CoNbPb (P-62m, no. 189) by PBEsol => mass density 11.91 g cm⁻³, mean nearest-neighbor separation 2.615 Å, unit-cell parameter a 6.937 Å, c 3.605 Å, ⟨d⟩ from the Pb site to its 12 NNs 2.902 Å
ZnCrF6 (R-3) by r2SCAN => mass density 4.022 g cm⁻³, mean nearest-neighbor separation 1.850 Å, c 13.33 Å, ⟨d⟩ from the Zn site to its 6 NNs 2.016 Å
GaHf3MnSb2Zr2 (Amm2, no. 38), AFM stacking of FM (001) layers by r2SCAN => mass density 9.374 g cm⁻³, mean nearest-neighbor separation 2.809 Å
YCo2Ge2 (I4/mmm) by r2SCAN => mass density 7.532 g cm⁻³, mean nearest-neighbor separation 2.463 Å, unit-cell parameter a 3.923 Å, c 10.08 Å, ⟨d⟩ from the Co site to its 4 NNs 2.313 Å; vs expt.: a = 3.97, c = 10.06 Å (ThCr2Si2-type tetragonal, 300 K, powder x-ray diffraction)
IrMo2O8W (P2/m, no. 10) by r2SCAN => mass density 8.678 g cm⁻³, mean nearest-neighbor separation 1.949 Å, unit-cell parameter a 4.842 Å, b 2.842 Å, c 9.675 Å, conventional unit-cell parameter β 90.23 °
Ag6In2SbSn (P-6m2, no. 187) by r2SCAN => mass density 8.424 g cm⁻³, mean nearest-neighbor separation 2.766 Å, unit-cell parameter a 4.691 Å, c 11.56 Å, ⟨d⟩ from the Ag site to its 11 NNs 3.014 Å
C2INO (P-1, no. 2) by r2SCAN+D3(BJ) => mass density 2.913 g cm⁻³, mean nearest-neighbor separation 1.369 Å, unit-cell parameter a 4.098 Å, b 7.172 Å, c 7.342 Å, average I-site bond length (first coordination sphere) 2.118 Å
AlIn5N4Sb2 (P3m1, no. 156) by r2SCAN => mass density 6.486 g cm⁻³, mean nearest-neighbor separation 2.301 Å, unit-cell parameter a 3.372 Å, c 23.41 Å, ⟨d⟩ from the N site to its 4 NNs 2.095 Å
I6MnRb2 (Fm-3m, no. 225) by r2SCAN => mass density 4.507 g cm⁻³, mean nearest-neighbor separation 3.010 Å, unit-cell parameter a 11.33 Å, ⟨d⟩ from the Rb site to its 12 NNs 4.008 Å
Zr3TiSb4 (P-3m1) by r2SCAN => mass density 6.946 g cm⁻³, mean nearest-neighbor separation 2.859 Å, unit-cell parameter a 4.083 Å, c 26.78 Å
AgBGe4N4 (P-43m, no. 215) by PBEsol => mass density 2.595 g cm⁻³, mean nearest-neighbor separation 1.723 Å, unit-cell parameter a 6.677 Å, average Ge-site bond length (first coordination sphere) 1.636 Å
MnS6F2 (C2/m), spins alternating (001) planes by r2SCAN+rVV10 => mass density 2.859 g cm⁻³, mean nearest-neighbor separation 2.087 Å
Co4NbTi (Pmma, no. 51) by r2SCAN (remark: doubtful) => mass density 8.211 g cm⁻³, mean nearest-neighbor separation 2.501 Å
Co2V2O7 (C2/c) by r2SCAN => mass density 3.804 g cm⁻³, mean nearest-neighbor separation 1.742 Å, unit-cell parameter a 7.585 Å, b 8.181 Å, c 10.04 Å, conventional unit-cell parameter β 111.7 °
C4Mo3Ti3 (P3m1, no. 156) by PBEsol => mass density 6.652 g cm⁻³, mean nearest-neighbor separation 2.079 Å, unit-cell parameter a 3.052 Å, c 14.83 Å, average Mo-site bond length (first coordination sphere) 2.162 Å
Cu3Ta (Pmmn, no. 59) by PBEsol => mass density 11.96 g cm⁻³, mean nearest-neighbor separation 2.532 Å, unit-cell parameter a 4.265 Å, b 5.584 Å, c 4.332 Å, ⟨d⟩ from the Ta site to its 12 NNs 2.644 Å
O9ScTa3 (Pnma, no. 62) by r2SCAN => mass density 8.383 g cm⁻³, mean nearest-neighbor separation 1.979 Å, unit-cell parameter a 6.276 Å, b 7.482 Å, c 12.35 Å, ⟨d⟩ from the Sc site to its 9 NNs 2.342 Å
rock-salt NaCl (Fm-3m, no. 225), +2.25% biaxial strain parallel to (110) by PBEsol => mass density 2.135 g cm⁻³, mean nearest-neighbor separation 2.816 Å, distance from sodium to the closest atom in its first coordination shell 2.816 Å, d_max from Na to its first coordination shell 2.868 Å, lattice strain perpendicular to the (110) planes -1.527 %; vs expt.: unstrained NaCl (rocksalt, Fm-3m): density 2.2 g/cm³ (298 K)
NbO12Sb6 (R-3, no. 148) by r2SCAN => mass density 5.630 g cm⁻³, mean nearest-neighbor separation 1.983 Å, unit-cell parameter a 10.50 Å, c 9.406 Å, ⟨d⟩ from the Sb site to its 7 NNs 2.563 Å
MnNi7 (P-6m2, no. 187) by r2SCAN => mass density 8.857 g cm⁻³, mean nearest-neighbor separation 2.456 Å, unit-cell parameter a 4.990 Å, c 4.050 Å, ⟨d⟩ from the Mn site to its 12 NNs 2.502 Å
Al5As8Ga3 (Cm, no. 8), Cm atomic arrangement with 58% mixed pairs by r2SCAN => mass density 4.289 g cm⁻³, mean nearest-neighbor separation 2.455 Å, unit-cell parameter a 13.90 Å, b 8.025 Å, c 6.948 Å, conventional unit-cell parameter β 109.4 °
Cu2SiTe3 (Cc, no. 9) by HSE06 => mass density 5.672 g cm⁻³, mean nearest-neighbor separation 2.536 Å, unit-cell parameter a 7.246 Å, b 12.68 Å, c 7.234 Å, conventional unit-cell parameter β 108.6 °; vs expt.: Cu2SiTe3 (phase not stated): density 5.47 g/cm³
Cu5NiPt2 (C2/m, no. 12) by PBEsol => mass density 12.76 g cm⁻³, mean nearest-neighbor separation 2.524 Å, unit-cell parameter a 5.295 Å, b 8.598 Å, c 5.048 Å, conventional unit-cell parameter β 119.8 °
O7PRh3 (R3m, no. 160) by PBEsol => mass density 5.553 g cm⁻³, mean nearest-neighbor separation 1.736 Å, unit-cell parameter a 8.277 Å, c 6.831 Å, ⟨d⟩ from the Rh site to its 5 NNs 2.004 Å
Lu3CoO (R-3c) by r2SCAN => mass density 11.10 g cm⁻³, mean nearest-neighbor separation 2.368 Å, unit-cell parameter a 6.334 Å, c 15.50 Å, ⟨d⟩ from the Co site to its 3 NNs 2.514 Å
Co2Cu7Sn3 (Imm2) by r2SCAN => mass density 9.279 g cm⁻³, mean nearest-neighbor separation 2.620 Å, unit-cell parameter a 3.928 Å, b 11.74 Å, c 7.128 Å, ⟨d⟩ from the Co site to its 12 NNs 2.686 Å
Ba7Bi3S2 (I4/mmm, no. 139) by r2SCAN => mass density 5.229 g cm⁻³, mean nearest-neighbor separation 3.193 Å, unit-cell parameter a 5.922 Å, c 29.93 Å, ⟨d⟩ from the S site to its 5 NNs 2.985 Å
Ge3Pd2Sc2 (Cmcm, no. 63) by r2SCAN => mass density 7.037 g cm⁻³, mean nearest-neighbor separation 2.580 Å, unit-cell parameter a 4.024 Å, b 17.62 Å, c 6.930 Å, ⟨d⟩ from the Pd site to its 10 NNs 2.754 Å
Fe4ReV (F-43m, no. 216), -2% biaxial strain parallel to (001) by PBEsol => mass density 11.53 g cm⁻³, mean nearest-neighbor separation 2.367 Å, distance from rhenium to the closest atom in its first coordination shell 2.642 Å, d_max from Re to its first coordination shell 2.784 Å, lattice strain perpendicular to the (001) planes 1.956 %
Hf5Ta4 (P-3m1, no. 164) by PBEsol => mass density 15.16 g cm⁻³, mean nearest-neighbor separation 2.797 Å, unit-cell parameter a 4.797 Å, c 8.883 Å, ⟨d⟩ from the Hf site to its 8 NNs 2.970 Å
AsBi2CsZn4 (P4/mmm, no. 123) by PBEsol => mass density 6.954 g cm⁻³, mean nearest-neighbor separation 2.831 Å, unit-cell parameter a 4.441 Å, c 10.74 Å, ⟨d⟩ from the Bi site to its 4 NNs 2.746 Å
Al4Ga2P3Sb3 (P-4m2, no. 115), P-4m2 atomic arrangement with 44% mixed pairs by HSE06 => mass density 3.986 g cm⁻³, mean nearest-neighbor separation 2.471 Å, unit-cell parameter a 4.101 Å, c 17.47 Å